Calculated properties

| formula | space group | case | method | theoretical band gap [eV] | experimental value |
|---|---|---|---|---|---|
| Cu0.25Mg0.75WO4 | P2/c, No. 13 | random-alloy phase | hybrid DFT (HSE06) | 3.41 | - |
| Cl9Cs3CuPb2 | P-3m1, No. 164 | - | hybrid DFT (HSE06) | 1.21 | - |
| CuMnO6Rh | P-31c, No. 163 | - | hybrid DFT (HSE06) | 0.50 | - |
| Sr3Fe(CN)3 | P-3 | - | hybrid DFT (HSE06) | 0.87 | - |
| chalcopyrite copper gallium sulfide | I-42d, No. 122 | at the r²SCAN equilibrium geometry | G0W0@HSE06 | 2.51 | band gap = 2.38 eV (chalcopyrite, 298 K) |
| SrLaRh2O6 | Imm2 | - | hybrid DFT (HSE06) | 0.37 | - |
| CuMn3O8 | R-3m, No. 166 | - | hybrid DFT (HSE06) | 0.61 | - |
| Li2MnO8Rh3 | R-3m, No. 166 | - | hybrid DFT (HSE06) | 0.47 | - |
| CaO6Ru2Sr | Pmc2_1, No. 26 | - | hybrid DFT (HSE06) | 0.74 | - |
| CrCs2Pu2Se6 | C2/m, No. 12 | - | hybrid DFT (HSE06) | 0.81 | - |
| Cl8Fe2KMg | C2/m, No. 12 | - | hybrid DFT (HSE06) | 0.36 | - |
| AsCu3S2Se2 | C2, No. 5 | - | GW (G0W0@HSE06) | 0.37 | - |
| chalcopyrite copper gallium diselenide | - | - | GW (G0W0@r²SCAN) | 1.34 | band gap = 1.7 eV (experimental value quoted from Samanta) |
| Ag2GeS4Sr | I222, No. 23 | - | GW (G0W0@r²SCAN) | 1.74 | Ag2GeS4Sr (tetragonal Ag2BaGeS4 type, I-42m): band gap = 1.73 eV (powder, diffuse reflectance) |
| Cs2HgNp3S8 | R3m, No. 160 | - | hybrid DFT (HSE06) | 0.84 | - |
| Hf2NiRuSb2 | I-42d, No. 122 | - | GW (G0W0@r²SCAN) | 0.74 | - |
| Cs2H6MnRb | I4/mmm, No. 139 | - | DFT (r2SCAN) | 0.00 | - |
| Co2KSe2 | I4/mmm, No. 139 | - | hybrid DFT (HSE06) | 1.41 | - |
| Cu2In2S3Te | C2, No. 5 | - | GW (G0W0@r²SCAN) | 0.90 | - |
| AgAsIn2Te2 | I-4m2, No. 119 | - | GW (G0W0@HSE06) | 0.74 | - |
| Ca2HfTiO6 | P21/c | - | GW (G0W0@r²SCAN) | 4.98 | - |
| BaNiNpS3 | Cmcm, No. 63 | - | hybrid DFT (HSE06) | 0.26 | - |
| LaCrN3 | C2/c | - | GW (G0W0@r²SCAN) | 2.12 | - |
| CsFeLaS3 | P2_1/m, No. 11 | - | hybrid DFT (HSE06) | 2.37 | - |
| Ac2MnNaO6 | P2_1/c, No. 14 | - | hybrid DFT (HSE06) | 0.34 | - |
| Cl6Cs2LiNp | Fm-3m, No. 225 | - | hybrid DFT (HSE06) | 3.73 | - |
| CeLi8O6 | R-3, No. 148 | - | GW (G0W0@r²SCAN) | 5.34 | - |
| NaCd4P3 | R-3m | - | GW (G0W0@r²SCAN) | 0.68 | NaCd4P3 (R-3m): band gap = 1.0 eV (nanostructure, diffuse reflectance) |
| BiCu3S3 | P212121 | on the r2SCAN structure | G0W0@r²SCAN | 1.60 | optical gap = 1.4 eV (direct forbidden Tauc fit, optical absorption) |
| Ru2Ge3 | P-4c2 | on the r2SCAN structure | G0W0@r²SCAN, plus r²SCAN's shift by spin-orbit coupling | 0.62 | band gap = 0.34 eV (tetragonal (high-temperature), high-temperature phase, from resistivity, resistivity vs temperature) |
| Na3Ce3TiS8 | R-3m | - | hybrid DFT (HSE06) | 2.14 | - |
| F6HgKNa2 | R3, No. 146 | - | hybrid DFT (HSE06) | 0.77 | - |